1. wurtzite BAs: DD-RSH-CAM calculated electronic band gap 1.81 eV; vs measured: BAs (zincblende, F-43m): band gap 1.82 eV
2. Pd5Sn (space group No. 155): DFT-r2SCAN V/N 15.6 Å³ per atom
3. Al4BAs3Sb2 (space group No. 160): DFT-PBEsol V/N 23.5 Å³ per atom
4. Mg4Hg2Te3S3 (space group No. 1): PET-OMAD-S (machine-learned potential) E_f -0.75 eV per atom
5. Mg2Zn2STe3 (space group Pmm2): SCAN (remark: doubtful: it includes the strain energy of another functional's geometry) E_f -0.82 eV per atom
6. Ba3CaSe4 (space group No. 123): DFT-PBEsol wavenumber of the lowest-lying optical phonon at the Brillouin zone centre (negative if imaginary) 38.24 cm^-1, relative permittivity ε_r (electronic contribution, averaged over directions) 5.603, n_∞ (orientational average) 2.367, birefringence n_∥ − n_⊥ relative to the optic axis 0.004
7. BaSiO3 (space group No. 166), -4.5% uniaxial strain along [1-100]: DFT-PBEsol energy difference ΔE with respect to the unstrained lattice 19.06 meV/atom, axial stress under uniaxial loading (tensile positive) -11.89 GPa
8. W3Rh5 (space group No. 38): DFT-r2SCAN V/N 14.3 Å³ per atom
9. SnAuAgIn (space group No. 119): DFT-PBEsol calculated electronic band gap 0.00 eV
10. InAlAsSb (space group No. 17): GAM wavenumber of the lowest-lying optical phonon at the Brillouin zone centre (negative if imaginary) 51.99 cm^-1
11. ScGe (space group Cmcm), -0.8% biaxial strain in the (001) plane: DFT-r2SCAN a 3.976 Å, length of lattice vector b 10.01 Å, unit-cell edge length c 3.787 Å, mass per unit volume 5.183 g/cm3, average nearest-neighbor distance ⟨d_NN⟩ 2.675 Å, shortest Sc–neighbor distance in the first coordination shell 2.740 Å; vs measured: ScGe (Cmcm): a = 4.007, b = 10.06, c = 3.762 Å (powder, diffraction, on the paper's own axes)
12. PbSb2O6-type CaSb2O6 (space group No. 162): mBJ calculated electronic band gap 4.65 eV; vs measured: band gap 3.6 eV (layered structure)
13. half-Heusler TiPtGe (space group F-43m): WC calculated electronic band gap 0.88 eV
14. GeS (space group No. 31): DFT (LDA) (remark: doubtful; without LO-TO splitting) top zone-centre optical mode 190 cm^-1
15. Li2InCl3 (space group No. 115), at 4 GPa: DFT-PBEsol V/N 19.8 Å³ per atom
16. Hf8CoRhZn2 (space group I4/mmm): r2SCAN+rVV10 V/N 18.7 Å³ per atom